Simulation summary

tetragonal V2NiGaN (P4/mmm), in the Mn2NiGaN lattice / DFT-PBE / magnetization M: 0.00 μB/atom
monoclinic CuNi2O3 (C2/m) / DFT (LDA) / magnetization M: 0.05 μB/atom
trigonal Zr3Mn8Si (P3m1), +2.4% [0001] uniaxial strain, lateral dimensions fixed / DFT-PBEsol (remark: doubtful) / magnetization M: 0.05 μB/atom
hexagonal Nb7Mn6C8 (P6/m) / DFT-PBE / magnetization M: 0.34 μB/atom
VNbAs2Cl2 (P2/m), +1% biaxial strain in the (010) plane / DFT-r2SCAN / magnetization M: 0.00 μB/atom
orthorhombic CaMn4Pd (Cmc21) / DFT-PBE / magnetization M: 0.00 μB/atom
tetragonal ordered FeTe0.5Se0.5 (P4mm) / rVV10 (remark: not the ground state) / magnetization M: 0.19 μB/atom
tetragonal Y2Ti2O3S3 (P-4m2), pressurized to 5 GPa / DFT (LDA) / magnetization M: 0.00 μB/atom
H2MnO2, atomically thin sheet, biaxial in-plane strain ε = -1% / PBE+D2 / magnetization M: 1.00 μB/atom
monoclinic Mo3CrN4 (C2/m), pressurized to 15 GPa / DFT-PBEsol / magnetization M: 0.00 μB/atom
monoclinic CaFe2Si4O12 (C2) / DFT-r2SCAN (remark: not the ground state) / magnetization M: 0.53 μB/atom
rhombohedral RuAu4 (R-3m), (0001)-plane biaxial strain: +1.5%, cell clamped out of plane / DFT-r2SCAN / magnetization M: 0.32 μB/atom
AuNi9In2 (Cmmm), at 6 GPa / DFT (LDA) / magnetization M: 0.17 μB/atom
tetragonal CoNiIn2 (P4/mmm) / DFT-PBE / magnetization M: 0.14 μB/atom
trigonal WVS2Se2 (P3m1) / DFT-PBE / magnetization M: 0.13 μB/atom
MnFePtPd (Pmmm), at 5 GPa / DFT-PBEsol / magnetization M: 0.00 μB/atom
orthorhombic Co2VO3F3 (Pmn21) / DFT-r2SCAN / magnetization M: 0.67 μB/atom
CrNiAs (P-62m), +6.75% shear strain between [11-20] and [1-100] / DFT-PBE / magnetization M: 0.93 μB/atom [expt.: unstrained CrNiAs (P-62m): saturation moment per atom = 0.3713 μB (powder, 4.2 K, SQUID magnetometry)]
rhombohedral NiZnO2 (R-3m) / DFT (LDA) / magnetization M: 0.45 μB/atom
Fe4Co3Pt (P4/mmm), +1% biaxial strain in the (100) plane / DFT-PBE / magnetization M: 2.14 μB/atom
orthorhombic RuCo7 (Amm2), uniaxial [010] strain of -1% / DFT-PBE / magnetization M: 1.37 μB/atom
Ti2WVO8 (Cmmm) / r2SCAN+rVV10 (remark: not the ground state) / magnetization M: 0.25 μB/atom
westerveldite (iron monoarsenide), (010)-plane biaxial strain: +2.4%, cell clamped out of plane / DFT (LDA) / magnetization M: 0.00 μB/atom
orthorhombic Ag3Co (Imm2), in the Ru3Co lattice / revTPSS / magnetization M: 0.36 μB/atom
orthorhombic CrTi2HfN4 (Pmmm), (001)-plane biaxial strain: +2%, cell clamped out of plane / DFT-PBE / magnetization M: 0.23 μB/atom
trigonal MnVAsP (P3m1) / WC / magnetization M: 0.40 μB/atom
cubic calcium manganese oxide (Pm-3m), pressurized to 2.5 GPa / WC / magnetization M: 0.00 μB/atom
fresnoite-type Na2VP2O8 / DFT-r2SCAN / magnetization M: 0.08 μB/atom
rhombohedral FeCo3S8 (R-3) / DFT-PBE / magnetization M: 0.25 μB/atom
MnCoGa2 (Fm-3m) / DFT (LDA) / magnetization M: 0.33 μB/atom [expt.: saturation moment per atom = 0.335 μB (5 K, magnetometry)]
tetragonal PdCo2Ni (P4/mmm) / WC (remark: doubtful) / magnetization M: 1.15 μB/atom
Fe5Co3Ni2 (P4/mmm) / DFT-PBE / magnetization M: 1.97 μB/atom